intermetallic PtCuAl4 (C2/m) by mBEEF (remark: doubtful) => DOS near E_F (about ±0.4 eV) 0.311 states/eV per atom
yttrium rhodium tin silicide Y3Rh9Sn3Si2 (P-62m), neutral antisite tin on the silicon sublattice (SnSi), 34-atom cell, chemical potentials of the pure elements by hybrid DFT (HSE06) (remark: doubtful: it includes the strain energy of another functional's geometry) => formation energy 1.75 eV
VNiGe (P21/m), (010) surface, 6.1 Å film by hybrid DFT (HSE06) => calculated band gap 0.00 eV
ordered In0.25Ga0.5Al0.25P (I-4), neutral aluminum monovacancy (VAl), 40-atom cell, chemical potentials of the pure elements by GAM (remark: doubtful: it includes the strain energy of another functional's geometry) => formation energy 3.91 eV
NiSi2, (311) film, about 15 Å thick by DFT (LDA) => DOS near E_F (about ±0.2 eV) 0.209 states/eV per atom
cubic barium stannate, silicon incorporated on the tin sublattice (SiSn), 1 out of 8 by vdW-DF-cx => calculated maximum bandgap in the neighbourhood of the Fermi energy 0.626 eV, calculated energy of the lowest unoccupied state relative to the highest occupied state 0.626 eV [observed: undoped BaSnO3 (cubic perovskite, Pm-3m): band gap = 3.17 eV (single crystal, 5 K, optical absorption)]
zinc cadmium mercury oxide ZnCdHgO3 (C2/m) by DFT-PBEsol => E_f -0.90 eV per atom
yttrium molybdenum nitride YMoN3 (Ama2), (010) surface, 14.4 Å thick by hybrid DFT (HSE06) => calculated band gap 2.22 eV
niobium tin sulfide NbSn3S8, 2D sheet by optPBE-vdW (remark: doubtful: the k-points may have missed a band edge, or a crossing of bands) => E_vac − E_VBM 5.89 eV
(100) intermetallic Fe2Pt2Pd5 surface (C2/m), 8.2 Å thick by HISS => net magnetic moment μ 1.06 μB/atom
(100) KGeNO surface (Pca21), 5.7 Å thick by PET-OMat-S (machine-learned potential) => surface energy 0.73 J/m2
ordered IrI2.5Br0.5 (Cm) by rev-vdW-DF2 => E_f -0.41 eV per atom
Y8GaGe3Te4 (R-3m), neutral yttrium monovacancy (VY) (next to 3 Ge and 3 Te), 32-atom cell, chemical potentials of the pure elements by DFT (r2SCAN) => formation energy 5.02 eV
Y2Ag2S2TeSe (P1) by MACE-MPA-0+D3(BJ) (machine-learned potential) => Hill shear modulus 26.60 GPa, VRH Young's modulus 69.50 GPa, highest Γ-point phonon frequency of the simulation cell 266.2 1/cm, mixing energy relative to YAgSSe and YAgSTe in the P21 structure 5.985 meV per atom, Poisson's ratio (Voigt–Reuss–Hill average) 0.307, v_L (polycrystal) 4.029 km/s
Sr2Cu3Al6 (P-62m), (10-10) surface, 6.7 Å film by HSEsol+SOC (remark: doubtful: it includes the strain energy of another functional's geometry) => surface energy 0.96 J/m2
(110) cubic double perovskite barium holmium tantalate surface, 11.9 Å thick by hybrid DFT (HSE06) => net magnetic moment μ 0.40 μB/atom